Simulation summary

HSE06@PBE gives CsLuSeTe [Pmm2] a calculated band-gap energy of 2.25 eV.

HSE predicts that TaCrN2 [P4/mmm] (+4.5% biaxial strain in the (001) plane, other dimensions held) has a maximum local spin moment of 3.271 μB.

SevenNet-l3i5 (machine-learned potential) gives CaCdMo$_2$O$_8$ [I$\bar{4}$] (remark: without LO-TO splitting) a top zone-centre optical mode of 830 cm^-1.

GGA-PBE predicts that LiMnS$_2$ [R$\bar{3}$m] (remark: not the ground state) has a calculated band-gap energy of 0.00 eV.

GGA-PBEsol predicts that ScGaN$_2$ [R$\bar{3}$m] ([0001] axis strained uniaxially by -0.75%) has a conduction-band effective mass of 0.50 m_0.

MACE-MPA-0 (machine-learned potential) predicts that Sr$_2$PbSnO$_6$ [P4/mmm] has a formation energy per atom of -2.04 eV per atom.

SevenNet-0 (machine-learned potential) predicts that CdAl2Se2Te2 [C2] (+1.5% biaxial strain in the (001) plane) has a strain-induced change in total energy of 2.314 meV/atom and a mean in-plane stress (negative in compression) of 0.808 GPa.

Experiment gives YNi3 (R-3m) an ordered moment of 0.073 μB (for Ni, neutron diffraction). r²SCAN gives YNi3 [Pm-3m] an elastic constant C$_{12}$ of 102.6 GPa, an elastic constant C$_{44}$ of 69.82 GPa, a maximum local spin moment of 0.194 μB, a Hill-averaged Poisson ratio of 0.311, a polycrystalline P-wave velocity of 5.111 km s⁻¹ and an aggregate shear-wave velocity V$_S$ of 2.679 km s⁻¹.

RPBE gives Sr$_2$HfPbO$_6$ [Fm$\bar{3}$m] a conduction-band effective mass of 0.32 m_0.

rev-vdW-DF2 gives gamma-GeTe [Pnma] (-1% biaxial strain in the (001) plane) a strain-induced change in total energy of 1.969 meV/atom and a mean in-plane stress (negative in compression) of -1.140 GPa.

HSE06@PBE predicts that Mo4Se7Te [Cm] (+2% uniaxial strain along [001]) has a calculated band-gap energy of 1.18 eV.

PW91 predicts that MgZnSn2O6 [Cm] (on the lattice of ZnCdSn2O6) has a calculated band-gap energy of 1.45 eV.